DFT results

compound & space group & case & method & remark & theoretical band gap [eV] & lab value \\
\hline
WGeSi & I4mm & (110) surface, 11.6 Å film & r²SCAN+D3(BJ)-ATM & - & 0.00 & - \\
Al$_{2}$InGa$_{2}$P$_{3}$As$_{2}$ & No. 8 & - & DFT-r2SCAN & - & 1.58 & - \\
scandium indium oxide (ScInO$_{3}$) & No. 148 & - & DFT-HSE06 & - & 5.11 & - \\
SiC & No. 187 & - & DFT-PBEsol & - & 0.47 & SiC (phase not stated): band gap 3.26 eV \\
low quartz (SiO$_{2}$) & - & (0001) facet, 9.1 Å thick layer & DFT (LDA) & - & 3.75 & bulk SiO2 (quartz, P3121): band gap 9.0 eV (approximate) \\
Nb2Cr2CN & P4mm & (110) surface, 8.6 Å film & DFT-PBE & doubtful & 0.00 & - \\
orthorhombic BaCl$_{2}$ & - & - & rSCAN & - & 5.50 & - \\
Ni-Al compound NiAl$_{3}$ & No. 166 & (11$\bar{2}$0) facet, 5.7 Å thick layer & DFT-PBE & - & 0.00 & bulk NiAl3 (Pnma): band gap 0 eV (metallic, no gap) \\
niobium nickel silicide (NbNiSi) & No. 216 & (110) facet, 6.0 Å thick layer & WC & - & 0.00 & - \\
3R-MoTe$_{2}$ & - & ultrathin sheet, N = 3 layers & r²SCAN+rVV10 & - & 1.01 & MoTe2 (P63/mmc): optical gap 1.1 eV (monolayer, direct) \\
Ga$_{2}$C$_{3}$N$_{6}$ & No. 167 & - & rev-vdW-DF2 & - & 1.86 & - \\
wurtzite GaAs & No. 186 & (10$\bar{1}$0) facet, 13.8 Å thick layer & HSE06@PBE & - & 1.60 & bulk GaAs (F-43m): band gap 1.43 eV (bulk) \\
SnSi$_{2}$O$_{6}$ & No. 5 & - & HSE06@PBE & - & 5.08 & - \\
Na2H6SnO6 & R-3 & sheet, 2 layers & PBE0@PBE & - & 6.21 & - \\
magnesium zinc fluoride (MgZnF$_{4}$) & No. 109 & - & DFT (LDA) & - & 4.53 & - \\
Al$_{4}$P$_{3}$As & No. 8 & (010) facet, 5.9 Å thick layer & DFT-HSE06 & - & 0.99 & - \\
Al5BP6 & P31m & - & PBE0 & - & 2.79 & - \\
phenacite-type Ge$_{3}$N$_{4}$ & - & (0001) facet, 4.6 Å thick layer & HSE06@PBE & - & 1.55 & - \\
antiperovskite Ca$_{3}$NBi & - & - & DFT-PBEsol & - & 0.38 & - \\
As & Cmce & sheet, 1 layer & DFT (LDA) & - & 0.74 & bulk As (orthorhombic, Cmce): band gap 0.3 eV (approximate, electrical gap, conductivity vs temperature) \\
Ca$_{3}$Ag$_{3}$AsP$_{2}$ & No. 174 & - & DFT-HSE06 & - & 0.22 & - \\
CsCl-type LaHg & Pm-3m & (110) surface, 16.6 Å film & DFT-PBE & - & 0.00 & - \\
Ta-Nb-W-Mo compound TaNbW$_{2}$Mo$_{2}$ & No. 38 & (010) facet, 6.8 Å thick layer & DFT-PBEsol & - & 0.00 & - \\
SnPbO2 & P4/nmm & sheet, 2 layers & HSE06@PBE & - & 2.49 & - \\
gallium sulfide (GaS) & No. 166 & ultrathin sheet, N = 3 layers & r²SCAN+D3(BJ) & - & 2.32 & GaS (3-layer polytype, R-3m): band gap 2.55 eV (film, room-temperature photoluminescence) \\
PbSiGe$_{2}$ & No. 160 & (11$\bar{2}$0) facet, 4.2 Å thick layer & DFT-PBE & - & 0.36 & - \\
HfSnSi$_{2}$O$_{8}$ & No. 119 & - & HSE06@PBE & - & 4.77 & - \\
Pt-Ga compound PtGa & No. 198 & (001) facet, 9.9 Å thick layer & DFT-PBEsol & - & 0.00 & bulk PtGa (B20, P213): band gap 0 eV (a metal, no gap) \\
La2ScInO6 & P21/c & - & DFT-HSE06 & - & 5.99 & - \\
SnPb3SeS3 & Pm-3m & - & DFT (LDA) & - & 0.00 & - \\
zinc-blende ZnS & - & (110) facet, 9.5 Å thick layer & HSE06@PBE & - & 3.55 & bulk ZnS (sphalerite, F-43m): band gap 3.54 eV (298 K) \\
tetragonal ZrO$_{2}$ & - & (100) facet, 5.4 Å thick layer & HSE06@PBE & - & 4.39 & bulk ZrO2 (tetragonal, P42/nmc): band gap 5.8 eV \\